DFT results

Task: estimate the DFT-HSE06 result for BaLa2O4 (R3m).
Answer: V/N 20.4 Å³/atom

Task: estimate the DFT-r2SCAN result for Cu3Sn (P63/mmc).
Answer: density 9.14 g/cm^3, atomization energy per atom 3.71 eV per atom and D(EF) 0.246 per eV per atom
Experimentally, Cu3Sn (phase not stated) has a density of 8.9 g/cm³ (298 K).

Q: What does DFT-r2SCAN give for Mg2OS (Pmmn)?
A: The K0 is 100 GPa.

Q: What does DFT-r2SCAN give for IrPt3Si2(213) (I-42d)?
A: The surface energy is 2.08 J/m^2.

Task: estimate the DFT-r2SCAN result for Ba2HfO4 (I4/mmm).
Answer: magnetic moment per atom 0.00 Bohr magnetons per atom

Q: What does DFT-PBEsol give for Zr2Mo2C3As (P63/mmc)?
A: The heat of formation is -0.59 eV per atom.

Task: estimate the DFT-r2SCAN result for orthorhombic Lu2W3O12.
Answer: heat of formation -2.83 eV per atom

Q: What does DFT-HSE06 give for AgSbO3 (Pn-3)?
A: The calculated Eg^dir is 1.98 eV.
Measurements on AgSbO3 (Fd-3m) find an optical gap of 2.3 eV (at room temperature, by spectroscopic ellipsometry, on a polished pressed pellet).

Q: What does DFT-r2SCAN give for MgNi8In3N2(001) (P2/m) (non-spin-polarized)?
A: The surface energy is 1.05 J/m^2.

Task: estimate the DFT-r2SCAN result for ZnSO4·H2O (C2/c).
Answer: K0 62 GPa

Task: estimate the DFT-r2SCAN result for BiScO3 (Pnma).
Answer: calculated band gap 3.14 eV

Task: estimate the DFT-r2SCAN result for TcSi15N32 (R-3).
Answer: largest atomic magnetic moment 1.70 Bohr magnetons, saturation magnetisation μ_0M_s 0.00 T and E(lowest non-FM order) − E(FM) -2 meV per magnetic atom